{"formula": "half-Heusler titanium cobalt antimonide", "case": "-3% biaxial strain in the (111) plane, other dimensions held", "xc": "PBEsol", "remark": "without LO-TO splitting", "highest phonon wavenumber at q = 0 (without LO–TO splitting) [cm-1]": 300, "experimental value": "unstrained TiCoSb (half-Heusler, F-43m): highest zone-centre phonon = 264 cm⁻¹ (300 K, Raman spectroscopy)"}
{"formula": "monoclinic ordered In0.8Al0.2As", "sg": "Cm", "case": "-1.5% uniaxial strain along [010]", "xc": "PBEsol", "unit cell dimension a [angstrom]": 14.10, "b [angstrom]": 4.186, "cell length c [angstrom]": 10.43, "crystal density [g/cm³]": 5.319, "avg. NN distance r_NN [angstrom]": 2.559, "shortest bond length from In to its first coordination sphere [angstrom]": 2.615}
{"formula": "tetragonal PbAl2HfO6", "sg": "P4/mmm", "xc": "PBEsol", "E_form [eV atom⁻¹]": -2.59}
{"formula": "tetragonal LaIrSi3", "sg": "I4mm", "xc": "PBE", "cell volume per atom [Å³ per atom]": 18.4, "experimental value": "volume = 17.99 Å³/atom (diffraction)"}
{"formula": "trigonal Mg6S4SeTe", "sg": "P3m1", "xc": "r²SCAN", "m_h* (harmonic average over directions) [m0]": 0.489}
{"formula": "Fe2CoCu", "sg": "Pmmm", "xc": "PET-OMat-S (machine-learned potential)", "bulk modulus [GPa]": 146}
{"formula": "PbGeBr4", "sg": "C2/m", "xc": "PBE", "calculated electronic band gap [eV]": 2.19}
{"formula": "Al2PSb", "sg": "P3m1", "case": "-1.5% uniaxial strain along [11-20]", "xc": "PBEsol", "cell volume per atom [Å³ per atom]": 24.3}
{"formula": "orthorhombic Fe5Co2", "sg": "Fmmm", "case": "+2.4% biaxial strain in the (001) plane, other dimensions held", "xc": "PBE", "calculated electronic band gap [eV]": 0.00}
{"formula": "monoclinic Mg2GeSiN4", "sg": "Pc", "case": "+2% uniaxial strain along [100], other dimensions held", "xc": "rSCAN", "conduction-band effective mass [m0]": 0.31}
{"formula": "C54-titanium disilicide", "case": "+0.75% biaxial strain in the (001) plane", "xc": "WC", "calculated electronic band gap [eV]": 0.00, "experimental value": "unstrained TiSi2 (face-centred orthorhombic, Fddd): band gap = 0 eV (a metal, no gap)"}
{"formula": "ZrSnTe4", "case": "two-dimensional crystal, -0.8% biaxial strain in its plane", "xc": "r²SCAN+D3(BJ)", "work function φ [eV]": 5.39}
{"formula": "orthorhombic tantalum pentoxide", "sg": "Cmmm", "case": "+2.25% biaxial strain in the (001) plane, other dimensions held", "xc": "r²SCAN0", "calculated electronic band gap [eV]": 4.58, "experimental value": "unstrained Ta2O5 (phase not stated): band gap = 3.9 eV"}
{"formula": "rhombohedral Ge3Ga2Te6", "sg": "R3m", "case": "+3% biaxial strain in the (0001) plane", "xc": "LDA", "near-Fermi-level density of states (DOS, window half-width ≈ 0.4 eV) [states/eV per atom]": 0.360}
{"formula": "trigonal tin carbide", "sg": "P3m1", "xc": "PBE", "crystal density [g/cm³]": 6.602, "avg. NN distance r_NN [angstrom]": 2.201, "unit cell dimension a [angstrom]": 3.595, "cell length c [angstrom]": 14.69, "mean bond length between the Sn site and its 4 nearest neighbours [angstrom]": 2.202}
{"formula": "Ti", "sg": "Im-3m", "xc": "r²SCAN", "cell volume per atom [Å³ per atom]": 17.2, "experimental value": "volume = 17.68 Å³/atom (298 K, diffraction)"}